Simulation summary

PW91 predicts that Si4GeC3 [P-43m] (-1% uniaxial strain along [111]) has a volume of 13.0 Å³ per atom.

PBEsol predicts that PtPdSi [F-43m] has a density of 10.92 g/cm³, a mean distance to the nearest neighbour of 2.534 Å, a lattice constant a of 5.852 Å and a mean distance from the Pd site to its 8 nearest neighbours of 2.534 Å.

GFN1-xTB (tight binding) predicts that ordered CoNiGe0.5Si1.5 [Pm] (biaxial ε∥ = -1.5%, (001) plane) has an energy relative to the unstrained cell of 3.171 meV/atom and a mean in-plane stress, positive in tension of -2.779 GPa.

LDA predicts that ordered Hf0.5Zr0.5Ge0.5Si0.5O4 [P-1] has a hole mass (harmonic mean over directions) of 1.677 m_e.

PBE gives ZrMoCN [P-3m1] a density of states within about 0.2 eV of the Fermi level of 0.576 states/eV per atom.

PBE+U gives CsCu3O2 [P-3m1] a volume of 22.3 Å³ per atom. When CsCu3O2 (P-3m1) is measured, the volume is 21.65 Å³/atom (diffraction).

PET-OMAD-S (machine-learned potential) predicts that Cs2AgYI6 [P4/mmm] has a formation energy of -1.33 eV per atom.

PBEsol gives α-quartz SiO2 [P3221] (biaxial ε∥ = -0.5%, (0001) plane) a lattice constant a of 4.923 Å, a lattice constant c of 5.447 Å, a density of 2.618 g/cm³, a mean distance to the nearest neighbour of 1.620 Å, a shortest distance from Si to its first shell of neighbours of 1.620 Å and a longest distance from Si to its first shell of neighbours of 1.624 Å. Measurements on unstrained SiO2 (α-quartz (low quartz), P3121) find a density of 2.65 g/cm³. Measurements on unstrained SiO2 (α-quartz, P3121) find a = 4.91, c = 5.41 Å.

rSCAN predicts that TiTa2N3 [I4/mmm] has a formation energy of -1.37 eV per atom.

LDA predicts that Sr3ZrHfTiO9 [Amm2] (under 20 GPa) has a lattice constant a of 3.884 Å, a lattice constant b of 5.499 Å, a lattice constant c of 16.61 Å, a density of 6.781 g/cm³, a mean distance to the nearest neighbour of 2.046 Å and a shortest distance from Zr to its first shell of neighbours of 1.960 Å.

MACE-MPA-0 (machine-learned potential) gives ordered Hf0.5Ti0.5N [C2/m] (biaxial ε∥ = +0.8%, (001) plane) an energy relative to the unstrained cell of 2.054 meV/atom and a mean in-plane stress, positive in tension of 3.768 GPa.

PBEsol predicts that LaBO3 [Pnma] (under 3 GPa) has a calculated band gap of 4.90 eV.

MACE-MPA-0 (machine-learned potential) gives NaGa2 [I4/mmm] (remark: doubtful: it relaxed to a cell whose proportions differ from the given one's by over 8%) a shear modulus (Hill average) of 9.59 GPa, a Young's modulus (Hill average) of 25.67 GPa, an elastic constant C11 of 31.10 GPa, an elastic constant C12 of 20.16 GPa, an elastic constant C13 of 24.27 GPa and an elastic constant C33 of 47.40 GPa.

PBEsol gives ordered BaHf0.5Zr0.5O3 [P4/mmm] (under 3 GPa) a change in volume of -1.696 %.

WC predicts that ScNbSi [Fmmm] has a density of states within about 0.2 eV of the Fermi level of 0.585 states/eV per atom.

PBEsol gives ScAl2GaO6 [R3] (+3.38% shear, axes [1-100] and [0001]) an electron effective mass of 0.44 electron masses.

AM05 predicts that NaLaTi2O6 [Amm2] (+1.8% shear strain between [010] and [001]) (remark: doubtful) has a hole mass (harmonic mean over directions) of 1.300 m_e.

PBE predicts that SnGeBi2Te5 [P1] (P1 site ordering, fraction of unlike pairs = 44%) has a formation energy of -0.19 eV per atom.

PW91 gives Ti2AlN [P63/mmc] (biaxial ε∥ = -2.4%, (0001) plane) a density of states within about 0.2 eV of the Fermi level of 0.459 states/eV per atom.

PBEsol gives HfZrAl6 [I4mm] a formation energy of -0.46 eV per atom.

PBEsol gives Ce3InO [Pm-3m] a bulk modulus of 83 GPa.

PW91 predicts that AlB3P4 [P-43m] (+4.5% uniaxial strain along [111]) has a calculated smallest direct gap of 0.673 eV.

MACE-MPA-0 (machine-learned potential) gives TiSi3C4 [P3m1] a volume of 11.3 Å³ per atom.

PBEsol gives Al2PSb [R-3m] (remark: doubtful) a mean Fermi velocity of 9.955 10⁵ m/s.

PBEsol gives Ge3ZrSn2O9 [P-3m1] a hole mass (harmonic mean over directions) of 1.762 m_e.

r²SCAN gives In3GaAl2N6 [Cm] (remark: doubtful: it includes the strain energy of another functional's geometry) a formation energy of -0.63 eV per atom.

PBE gives BeZnS2 [P3m1] (+3% equibiaxial strain in (0001), other strain components zero) a static dielectric constant of 9.0.

PBE+D3(BJ) gives ordered In0.5Ga0.5P0.5As0.5 [R3m] (lattice fixed to that of InGaPSb) a shear modulus (Hill average) of 31.84 GPa, a Young's modulus (Hill average) of 74.22 GPa, an elastic constant C11 of 82.95 GPa, an elastic constant C12 of 16.09 GPa, an elastic constant C13 of 10.74 GPa and an elastic constant C33 of 91.88 GPa.

PBE gives a 2D sheet of WReS4 a work function of 4.31 eV.

r²SCAN gives MnReO3F2 [Cmcm] a magnetic moment of 0.00 μB per atom.

PBEsol predicts that rutile MgF2 has a hole mass (harmonic mean over directions) of 2.930 m_e.

PBE predicts that Ni2AgCuAl2 [Amm2] (biaxial ε∥ = +3.6%, (001) plane) has a calculated band gap of 0.00 eV.